compound & functional & cell volume per atom [A^3/atom] & measured \\
\hline
marcasite-type nickel diantimonide & r2SCAN & 21.1 & volume 20.95 Å³/atom (diffraction) \\